WSeS (Cm); r2SCAN+rVV10; computed band-gap energy 1.1 eV; vs observed: WSeS (P3m1): optical gap 1.84 eV (film, 1 layer, photoluminescence band centre)
LaY(BF<sub>4</sub>)<sub>6</sub> (R-3); r²SCAN; computed band-gap energy 6.5 eV